Crystal & Space group & Case & Method & Remark & Result & observed \\
\hline
trigonal MgZn$_3$S$_3$Se & P3m1 & - & GGA-PBEsol & - & average volume per atom 20.8 A^3/atom & - \\
rhombohedral ZrTeHBr & R3m & constrained to the ZrTeHI lattice & r²SCAN & - & computed direct band gap 2.011 eV & - \\
CH3Cl & Cmc21 & at 6 GPa & PBEsol+D3(BJ) & - & average volume per atom 8.2 A^3/atom & - \\
MgZnTe2 & I-42d & -1% biaxial strain in the (110) plane & HSEsol+SOC & - & computed direct band gap 2.443 eV; energy difference ΔE with respect to the unstrained lattice 1.401 meV atom⁻¹; mean in-plane stress (negative in compression) -0.739 GPa & - \\
orthorhombic Mo$_2$NiRh & Cmmm & - & HSE & - & formation energy from the elements -0.02 eV atom⁻¹ & - \\
hexagonal ZrSe & P6$_3$mc & - & GGA-PBEsol & - & energy relative to the P-6m2 phase 606.3 meV atom⁻¹ & - \\
tetragonal B$_2$NP & I-42d & under 6 GPa pressure & GGA-PBEsol & - & min. optical phonon freq. at Γ (imag. as negative) 393.0 cm-1; orientation-averaged phonon thermal conductivity at 300 K 267.7 W/(m K); phonon thermal conductivity κ$_{ph}$ in the plane normal to c at 300 K 276.9 W/(m K); lattice thermal conductivity κ$_L$ along c at 300 K 249.3 W/(m K); average lattice thermal conductivity of the isotopically pure crystal at 300 K 289.6 W/(m K) & - \\
Mg3Zn5S5Te3 & P3m1 & - & GGA-PBEsol & - & c$_{13}$ 36.85 GPa; c$_{33}$ 103.0 GPa; c$_{44}$ 15.17 GPa; Poisson's ratio from the Hill-averaged bulk and shear moduli 0.337; longitudinal wave velocity of the polycrystalline aggregate 4.506 km/s; shear sound speed (polycrystalline) 2.232 km/s & - \\
Ba2SrIn2O6 & C2/m & - & GGA-PBEsol & - & min. optical phonon freq. at Γ (imag. as negative) -89.74 cm-1 & - \\
rhombohedral W$_2$Si$_3$C$_5$ & R3m & - & rev-vdW-DF2 & - & density of electronic states g(E) within roughly 0.2 eV on either side of the Fermi level 0.286 states/eV per atom & - \\
Rb2ScGaBr6 & R-3 & - & GGA-PBEsol & - & computed band gap 2.31 eV & - \\
tetragonal Zr$_2$Cu$_2$GeSiSb$_2$ & P-4m2 & constrained to the Zr$_2$Cu$_2$GeSiAs$_2$ lattice & HSE & - & computed band gap 0.00 eV & - \\
hexagonal Mg$_4$IrCuGe$_2$ & P-6m2 & - & MACE-MPA-0 (machine-learned potential) & without LO-TO splitting & maximum zone-center phonon frequency (no LO-TO splitting) 318 cm-1 & - \\
orthorhombic SbTaO$_4$ & Pnc2 & - & SCAN & doubtful: it includes the strain energy of another functional's geometry & formation energy from the elements -2.34 eV atom⁻¹ & - \\
ScPtPd2 & P4/mmm & - & r²SCAN & - & room-temperature resistivity 11.6 μΩ cm & - \\
ZrAu3 & I4/mmm & - & HISS & - & density of electronic states g(E) within roughly 0.2 eV on either side of the Fermi level 0.435 states/eV per atom; Fermi velocity averaged over the Fermi surface 6.698 10⁵ m/s & - \\
In2O3 & Pbcn & -3% biaxial strain in the (010) plane & GGA-PBEsol & - & computed direct band gap 1.013 eV & unstrained In2O3 (Ia-3): band gap = 2.93 eV (single crystal, photoelectron spectroscopy) \\
trigonal InGa$_2$Al$_3$As$_6$ & P3m1 & - & GGA-PBEsol & - & formation energy from the elements -0.33 eV atom⁻¹ & - \\
orthorhombic Ag$_7$Cu & Fmmm & - & r²SCAN & - & density of electronic states g(E) within roughly 0.2 eV on either side of the Fermi level 0.262 states/eV per atom & - \\
tetragonal SrCa$_2$Al & P4/mmm & - & GGA-PBEsol & - & Debye temperature from elastic constants 257.5 K & - \\
Ac2Lu2Te5S & Cm & -2.4% biaxial strain in the (010) plane & HSE & - & computed direct band gap 1.275 eV; energy difference ΔE with respect to the unstrained lattice 12.23 meV atom⁻¹; mean in-plane stress (negative in compression) -2.545 GPa & - \\
ZnCd4S2Te3 & R3m & - & MACE-MPA-0 (machine-learned potential) & - & polycrystalline shear modulus in the Voigt-Reuss-Hill approximation 14.74 GPa; aggregate Young's modulus Y (VRH) 39.45 GPa; c$_{11}$ 63.53 GPa; c$_{12}$ 29.52 GPa; c$_{13}$ 26.13 GPa; c$_{33}$ 76.55 GPa & - \\
orthorhombic Ta$_2$NiIrPt$_2$Zn$_2$ & C222 & - & r²SCAN & - & density of electronic states g(E) within roughly 0.4 eV on either side of the Fermi level 0.490 states/eV per atom; maximum zone-centre vibrational frequency of the computational cell 223.2 cm-1; mixing enthalpy with respect to I-4m2 TaIrPtZn and I-4m2 TaNiPtZn 5.245 meV atom⁻¹ & - \\
orthorhombic InAl$_4$P$_3$As$_2$ & Imm2 & ε$_{biax}$ = -1.2% in the (001) plane & HSE & - & min. optical phonon freq. at Γ (imag. as negative) 68.39 cm-1 & - \\
tetragonal LiTlCd$_2$F$_4$Cl$_2$ & I4mm & under 1 GPa pressure & LDA & - & average volume per atom 18.5 A^3/atom & - \\
orthorhombic NbTiMo$_4$ & Cmmm & - & GGA-PBEsol & - & min. optical phonon freq. at Γ (imag. as negative) 191.5 cm-1 & - \\
CoN & F-43m & at 12 GPa & vdW-DF & - & density of electronic states g(E) within roughly 0.2 eV on either side of the Fermi level 0.742 states/eV per atom; Fermi velocity averaged over the Fermi surface 4.903 10⁵ m/s & - \\
Ba3CoN2O & P4/mmm & - & GGA-PBEsol & - & average volume per atom 20.5 A^3/atom & - \\
orthorhombic HfVCSi & Pmn2$_1$ & - & PET-MAD-S 1.6 (machine-learned potential) & - & min. optical phonon freq. at Γ (imag. as negative) 104.0 cm-1 & - \\
antiperovskite Mn$_3$ZnN & Pm-3m & - & r²SCAN & - & spin polarization near the Fermi level -53.85 %; maximum zone-centre vibrational frequency of the computational cell 651.0 cm-1 & - \\
trigonal GaInAsSb & P3m1 & ε$_{biax}$ = +1.5% in the (11-20) plane & r²SCAN & - & out-of-plane strain normal to (11-20) -0.929 % & - \\
monoclinic HgSn$_2$ZnTe$_4$ & C2/m & - & HSE & - & average volume per atom 28.6 A^3/atom & - \\